Ce2Ni2Zn (Immm, #71); DFT-r2SCAN; formation energy -0.32 eV/atom
Mn2(HPO3)F2 (Pnma); DFT-HSE06; theoretical lowest direct bandgap 5.92 eV
epsilon-Fe2N-type W2C; DFT-r2SCAN; rigidity modulus 173 GPa; modulus of elasticity in tension 446 GPa; lateral contraction ratio ν 0.29; theoretical density 16.9 g/cm^3; hydrostatic bulk modulus 354 GPa; Ranganathan–Ostoja-Starzewski anisotropy index 0.20; vs experimental value: Young's modulus = 444 GPa (polycrystal, extrapolated to zero porosity from the density dependence), Poisson's ratio = 0.286 (polycrystal); W2C (phase not stated): density = 17.15 g/cm³ (given as specific gravity)
Y2Cu2In (P4/mbm, #127); DFT-r2SCAN; Bader partial charge averaged over Y sites 1.60 e; Bader partial charge averaged over Cu sites -1.17 e; Bader partial charge averaged over In sites -0.84 e
ThCl4 (I41/a); r2SCAN+rVV10; rate of change of the band gap with pressure 12.5 meV/GPa; theoretical band gap volume deformation potential -0.36 eV; theoretical dE_g^dir/d ln V -0.40 eV; hydrostatic bulk modulus 28.5 GPa
Zn3(AsO4)2·8H2O (C2/m); r2SCAN+rVV10; energy above hull (E_hull) 0.0 meV per atom; cohesive energy 3.81 eV/atom; theoretical density 3.39 g/cm^3; vs experimental value: density = 3.31 g/cm³ (köttigite)
TiNb2Sn (P42/mmc, #131); DFT-r2SCAN; C_abs/V of a small sphere in water (400–700 nm) 13 μm²/μm³; C_abs/V of a small sphere in water (700–1350 nm) 4.7 μm²/μm³
LaMg6Ga2 (P4/mmm, #123); DFT-r2SCAN; number of electrons in occupied 4p states per Ga atom 3.0; occupied Ga 4p band center relative to the Fermi level -2.09 eV
Hf3RuGa3 (Cmcm, #63); DFT-r2SCAN; width of the energy range where the principal components of Re ε differ in sign 0.00 eV; mean imaginary part of the interband dielectric function from 800 to 2500 nm 36
Fe3Ni (P4/mmm, #123); DFT-r2SCAN; nickel electric field gradient (Vzz) -0.01 ×10²¹ V/m²
BaSnSb (P-6m2); r2SCAN+rVV10; Ba 5d contribution to N(EF) in states per eV per Ba atom 0.35; Sn 5s contribution to N(EF) in states per eV per Sn atom 0.078; Sn 5p contribution to N(EF) in states per eV per Sn atom 0.50; Sb 5s contribution to N(EF) in states per eV per Sb atom 0.050; Sb 5p contribution to N(EF) in states per eV per Sb atom 0.31
AgIn2Ga (P4/mmm, #123); DFT-r2SCAN; Ag 4d contribution to N(EF) in states per eV per Ag atom 0.044; In 5s contribution to N(EF) in states per eV per In atom 0.11; In 5p contribution to N(EF) in states per eV per In atom 0.32; Ga 4s contribution to N(EF) in states per eV per Ga atom 0.12; Ga 4p contribution to N(EF) in states per eV per Ga atom 0.25
Sc2Pd2Sn (R-3m, #166); DFT-r2SCAN; density of states at the Fermi level 0.19 per eV per atom
RbK2HoV2O8 (P-3m1, #164); DFT-HSE06 (remark: 4f levels left out); theoretical lowest direct bandgap 5.10 eV
CrNi3Pd4 (C2/m); DFT-r2SCAN; mean Cr Bader volume 10.3 Å³; mean Ni Bader volume 11.3 Å³; mean Pd Bader volume 15.7 Å³
Cu6IrO8Cl (Fm-3m, #225); DFT-r2SCAN; VB1–VB2 splitting in the spin channel of the VBM 0.29 eV
Rb2KNaI4 (P2/m, #10); r2SCAN+rVV10; effective electron mass at 9° to the ab-plane normal 0.33 mₑ; effective electron mass m*e (⊥ to that direction) 0.34 mₑ
LiSbS2 (C2/c, #15); DFT-r2SCAN; number of electrons in occupied 5s states per Sb atom 1.8; antimony 5s band centre (filled states only, valence band top at zero) -8.88 eV; number of electrons in occupied 5p states per Sb atom 2.4; number of electrons in occupied 3p states per S atom 4.8; sulfur 3p band centre (filled states only, valence band top at zero) -3.20 eV
C10H10N8Ni (P-1, #2); r2SCAN+rVV10; electron mass 3° off the c-axis 42 mₑ
CsCuPSe3 (P21/c, #14); r2SCAN+rVV10; electron effective mass m* 0.70 mₑ
C10H14N3O8P (P-1, #2); r2SCAN+rVV10; number of electrons in occupied 2p states per O atom 4.5; oxygen 2p band centre (filled states only, valence band top at zero) -3.25 eV; number of electrons in occupied 2p states per N atom 1.9; nitrogen 2p band centre (filled states only, valence band top at zero) -7.65 eV
Sr5Ca3Mn5Ti3O24 (P1, #1); r2SCAN+U; effective valence band density of states (300 K) 1.9e+20 per cm³; VB1–VB2 splitting in the spin channel of the VBM 0.00 eV; separation of the valence-band edges of the two spin channels 0.02 eV
HfZrCu2Ga2 (P-6m2, #187); DFT-r2SCAN; Hf 5d contribution to N(EF) in states per eV per Hf atom 0.39; Zr 4d contribution to N(EF) in states per eV per Zr atom 0.51; Cu 3d contribution to N(EF) in states per eV per Cu atom 0.081; Ga 4s contribution to N(EF) in states per eV per Ga atom 0.003; Ga 4p contribution to N(EF) in states per eV per Ga atom 0.11
BiMnSe3 (P21/m); DFT-HSE06; theoretical bandgap Eg for a single spin orientation 1.37 eV
VO(SeO4) (C2/c, #15); DFT-r2SCAN; rate of change of the band gap with pressure -2.0 meV/GPa; theoretical band gap volume deformation potential 0.12 eV; theoretical dE_g^dir/d ln V 0.12 eV; d ln M/d ln V 0.18; hydrostatic bulk modulus 57.3 GPa
KSr2IrH8 (P-3m1, #164); DFT-r2SCAN; energy above hull (E_hull) 79 meV per atom; cohesive energy 3.09 eV/atom; theoretical density 4.31 g/cm^3; DFT+SOC formation energy -0.566 eV/atom
BaAu2InSn (P4/nmm); DFT-r2SCAN; closest Au–In contact distance 2.76 Å; closest Au–Sn contact distance 2.83 Å; closest Ba–Au contact distance 3.64 Å
CrPt9Sb2 (P4/mmm, #123); DFT-r2SCAN; Bader partial charge averaged over Cr sites 1.13 e; Bader partial charge averaged over Pt sites -0.36 e; Bader partial charge averaged over Sb sites 1.06 e
PdCu4Au5 (P4/mmm, #123); DFT-r2SCAN; imaginary part of the interband dielectric function at 0.5 eV 71; imaginary part of the interband dielectric function at 0.75 eV 24; imaginary part of the interband dielectric function at 1 eV 14; imaginary part of the interband dielectric function at 1.25 eV 11; imaginary part of the interband dielectric function at 1.5 eV 9.4; imaginary part of the interband dielectric function at 2 eV 9.2
Rb5PdAs2 (P63/mmc, #194); DFT-HSE06; max abs(m) in Pd atomic spheres 0.27 μB; max abs(m) in As atomic spheres 0.14 μB
Ba3PbHf2O9 (P-3m1, #164); DFT-r2SCAN; ab-plane effective electron mass 1.0 mₑ; me*[001] 1.0 mₑ
Mg5RuZn6 (Cmmm, #65); DFT-r2SCAN; imaginary part of the interband dielectric function at 0.5 eV 73; imaginary part of the interband dielectric function at 0.75 eV 56; imaginary part of the interband dielectric function at 1 eV 40; imaginary part of the interband dielectric function at 1.25 eV 35; imaginary part of the interband dielectric function at 1.5 eV 40; imaginary part of the interband dielectric function at 2 eV 29